Calculated properties

Q: What does DFT-r2SCAN give for monoclinic Nb3Al5As (space group C2, No. 5)?
A: The mass density is 5.491 g/cm^3, the mean distance to the closest neighbouring atom is 2.687 Å, the a-axis lattice constant is 4.999 Å, the b-axis lattice constant is 8.683 Å, the lattice constant c is 6.853 Å and the conventional-cell β is 96.60 deg.

Q: What does r2SCAN+D3(BJ) give for Pt3S4Se2 (space group C2/m)?
A: The mass density is 8.219 g/cm^3, the mean distance to the closest neighbouring atom is 2.416 Å, the a-axis lattice constant is 6.242 Å, the b-axis lattice constant is 10.82 Å, the lattice constant c is 5.216 Å and the conventional-cell β is 90.50 deg.

Q: What does DFT-r2SCAN give for CdO (space group Fm-3m)?
A: The mass density is 8.088 g/cm^3, the mean distance to the closest neighbouring atom is 2.362 Å, the a-axis lattice constant is 4.724 Å and the closest interatomic contact involving cadmium is 2.362 Å.
In experiments on it, the density is 8150 kg/m³ (cubic, 298 K) and a = 4.71 Å (NaCl type).

Task: estimate the DFT-r2SCAN result for tetragonal NaScO2 (space group I41/amd, No. 141).
Answer: mass density 3.667 g/cm^3, mean distance to the closest neighbouring atom 2.125 Å, a-axis lattice constant 4.400 Å, lattice constant c 9.351 Å and average Sc-site bond length (6 nearest neighbors) 2.174 Å

Q: What does DFT-r2SCAN give for rhombohedral ScCdAlO4 (space group R3m, No. 160)?
A: The mass density is 4.998 g/cm^3, the mean distance to the closest neighbouring atom is 1.971 Å, the a-axis lattice constant is 3.283 Å, the lattice constant c is 26.51 Å and the average Cd-site bond length (4 nearest neighbors) is 2.152 Å.

Task: estimate the DFT-r2SCAN result for orthorhombic ZnAsTe (space group Pmn21, No. 31).
Answer: mass density 6.219 g/cm^3, mean distance to the closest neighbouring atom 2.534 Å, a-axis lattice constant 3.900 Å, b-axis lattice constant 5.620 Å, lattice constant c 6.527 Å and average Zn-site bond length (6 nearest neighbors) 2.759 Å

Q: What does DFT-r2SCAN give for zircon-type ScVO4 (space group I41/amd, No. 141)?
A: The mass density is 3.748 g/cm^3, the mean distance to the closest neighbouring atom is 1.778 Å, the a-axis lattice constant is 6.798 Å, the lattice constant c is 6.132 Å and the average distance d_avg from Sc to the 8 nearest atoms is 2.251 Å.
In experiments on it, the density is 3600 kg/m³ and a = 6.779, c = 6.132 Å (powder X-ray diffraction).

Q: What does DFT-r2SCAN give for Mo6BGe2 (space group P-31m)?
A: The mass density is 8.154 g/cm^3, the mean distance to the closest neighbouring atom is 2.307 Å, the a-axis lattice constant is 5.270 Å, the lattice constant c is 6.197 Å, the average distance d_avg from Ge to the 6 nearest atoms is 2.671 Å and the average distance d_avg from B to the 6 nearest atoms is 2.203 Å.